| crystal | symmetry | system | functional | V/N [A^3/atom] | measured |
|---|---|---|---|---|---|
| tetragonal SRO | I4/mcm, #140 | uniaxial [100] strain of +2.4% | SevenNet-0 (machine-learned potential) | 12.6 | unstrained SrRuO3 (Pnma): volume = 12.08 Å³/atom (diffraction) |
| orthorhombic tridymite (silicon dioxide) | C222<sub>1</sub>, #20 | - | non-SCC DFTB (tight binding) | 13.9 | volume = 15.08 Å³/atom (diffraction) |
| ScLuAl2O6 | Pmma | - | SevenNet-0 (machine-learned potential) | 10.0 | - |
| pyrite-type palladium disulfide | - | - | DFT (LDA) | 16.3 | PdS2 (Pbca): volume = 18.99 Å³/atom (diffraction) |
| InSc<sub>4</sub>N<sub>5</sub> | R-3m, #166 | (0001) plane strained biaxially by -2% | MACE-MPA-0 (machine-learned potential) | 11.5 | - |
| Sn<sub>3</sub>Sr<sub>2</sub>BaO<sub>9</sub> | P4/mmm, #123 | - | DFT-PBEsol | 13.6 | - |
| Sr2TiSnO6 | I4/m | at 6 GPa | rigid-ion Morse (force field) | 12.3 | - |
| SnGeSeTe | Pmn2<sub>1</sub>, #31 | uniaxial [001] strain of -1% | rev-vdW-DF2 | 27.7 | - |
| fluorite cerium(IV) oxide | - | - | r2SCAN+rVV10 | 13.3 | volume = 13.20 Å³/atom (diffraction) |
| α-lithium nitride | - | (10-10) plane strained biaxially by +3% | PET-MAD-S 1.6 (machine-learned potential) | 11.5 | unstrained Li3N (P6/mmm): volume = 11.36 Å³/atom (diffraction) |
| HFeSe<sub>2</sub> | Pnnm, #58 | (001) plane strained biaxially by +1% | PET-OMat-S (machine-learned potential) | 14.3 | - |
| AuLiTe | Fddd, #70 | - | PET-OMAD-S (machine-learned potential) | 25.4 | - |